Computed values

We ran DFT-HSE06 on a neutral cobalt interstitial in LaCoNi (P-6m2) (24-atom supercell) and found that its spin polarisation near the Fermi level is -13.32 %, its net spin moment of the cell is 15.87 μB and its largest spin moment on one atom is 1.932 μB.
When Co2NiCu3 (P3m1) is calculated with DFT-PBEsol (remark: doubtful: the cells may be in different spin or electronic states, so their differences needn't come from the stated change), the spin polarisation near the Fermi level is -47.12 %.
We ran DFT-PBEsol on D03 Fe3Ga and found that its spin polarisation near the Fermi level is -24.22 % and its largest spin moment on one atom is 2.410 μB. Experimentally, it has an ordered moment of 1.7 μB (for Fe).
When the (010) surface of Mn6Ga5Al (Cmmm) (5.7 Å film) is calculated with DFT-r2SCAN (remark: doubtful), the spin polarisation near the Fermi level is -38.57 %.
We ran HSE12 on Mo substituting for Ti in Ti2Co3Ni (R-3m) (1 in 8) and found that its spin polarisation near the Fermi level is -8.51 %, its net spin moment of the cell is 16.08 μB and its largest spin moment on one atom is 2.077 μB.
We ran DFT-r2SCAN on vanadium replacing tantalum in a sheet of TaW2S4Se2 (substituted fraction x = 1/5) and found that its spin polarisation near the Fermi level is -3.83 % and its largest spin moment on one atom is 0.943 μB.
We ran DFT-PBEsol on manganese replacing palladium (10-fold site) in Pd5S2 (P-1) (substituted fraction x = 1/20) and found that its spin polarisation near the Fermi level is 2.25 %, its net spin moment of the cell is 3.88 μB and its largest spin moment on one atom is 3.545 μB.
When a slab model of the (001) surface of TbScGe (≈8-Å-thick layer) is calculated with DFT-PBEsol, the spin polarisation near the Fermi level is -66.64 % and the largest spin moment on one atom is 5.749 μB.